DFT results

r2SCAN+rVV10 gives C7H9AuCl2N (C2/m) a mean Bader charge (N) of -1.25 e, a mean Bader charge (H) of 0.06 e, a mean Bader charge (Au) of 0.60 e, a mean Bader charge (C) of 0.13 e and a mean Bader charge (Cl) of -0.42 e. r2SCAN gives SrIn$_{6}$Sn$_{4}$ (P$\bar{6}$m2) a mean Bader basin volume (Sr) of 23.0 Å³, a mean Bader basin volume (In) of 27.9 Å³ and a mean Bader basin volume (Sn) of 32.5 Å³. r2SCAN+rVV10 gives K3AlBi2 (Ibam) a quadrupole coupling size (Bi) of 411 MHz and a highest NQR line (Bi) of 68.3 MHz. r2SCAN predicts that La$_{2}$PtAg (P2$_{1}$/m) has a wavelength (dip in reflectance) of 480 nm and a reflectance (dip in reflectance) of 37 %. r2SCAN gives SrYZn$_{2}$ (P4/mmm) a nearest neighbours (Sr–Zn) of 3.20 Å and a nearest neighbours (Y–Zn) of 3.20 Å. r2SCAN+U+rVV10 predicts that Fe(NH3)2C2O4 (C2/c) has a quadrupole coupling size (N) of 2.81 MHz and a highest NQR line (N) of 2.18 MHz. r2SCAN shifted to the HSE06 gap gives Sr$_{2}$EuV$_{2}$O$_{8}$ (R$\bar{3}$m) a refractive index at 589 nm (across c) of 1.90 and a refractive index at 589 nm (along c) of 1.96. r2SCAN predicts that tribasic copper chloride (C2/m) has a volume of 10.5 Å³ per atom. Experiment gives Cu2(OH)3Cl (P21/c) a volume of 10.57 Å³/atom (diffraction).